Calculated properties

| Compound | Space group | Method | Remark | Volume [Å³/atom] | expt. |
|---|---|---|---|---|---|
| Nb3VC2N2 | P-6m2 | DFT-PBE | - | 12.3 | - |
| LiAlSi2O6 | C2/c | SevenNet-0 (machine-learned potential) | - | 10.1 | volume = 9.74 Å³/atom (diffraction) |
| ordered ZnS0.75Te0.25 | P3m1 | PET-OMat-S (machine-learned potential) | - | 22.4 | - |
| SiGe3O8 | C2 | DFT-PBEsol | - | 14.7 | - |
| titanium dioxide (TiO2) | P3221 | DFT-PBEsol | - | 19.7 | TiO2 (P42/mnm): volume = 10.41 Å³/atom (diffraction) |
| Pd4TeSe7 | R3 | PET-OMAD-S (machine-learned potential) | - | 19.9 | - |
| AuCu2 | P-3m1 | DFT (LDA) | - | 13.1 | - |
| Nb2HfO6 | P42/mnm | SevenNet-0 (machine-learned potential) | - | 12.5 | - |
| ordered BaSi0.5Ge1.5 | Imm2 | DFT-PBEsol | - | 26.7 | - |
| sphalerite-type cadmium telluride | - | revTPSS | - | 35.2 | volume = 34.01 Å³/atom (diffraction) |
| tin diselenide (SnSe2) | Fd-3m | SevenNet-0 (machine-learned potential) | - | 28.1 | SnSe2 (P-3m1): volume = 25.74 Å³/atom (diffraction) |
| diamond cubic silicon | Fd-3m | DFT-PBE | - | 20.4 | volume = 20.02 Å³/atom (diffraction) |
| Mg2SnSiO6 | R3 | MACE-MPA-0+D3(BJ) (machine-learned potential) | - | 10.1 | - |
| WMoS2Se2 | Pm | GFN1-xTB (tight binding) | doubtful: it relaxed to a cell whose proportions differ from the given one's by over 8% | 18.0 | - |
| K2Na2H4Se3S | Cm | DFT (r2SCAN) | - | 22.6 | - |
| Ir4Ni3PdGe3Si5 | Pm | DFT (r2SCAN) | - | 14.1 | - |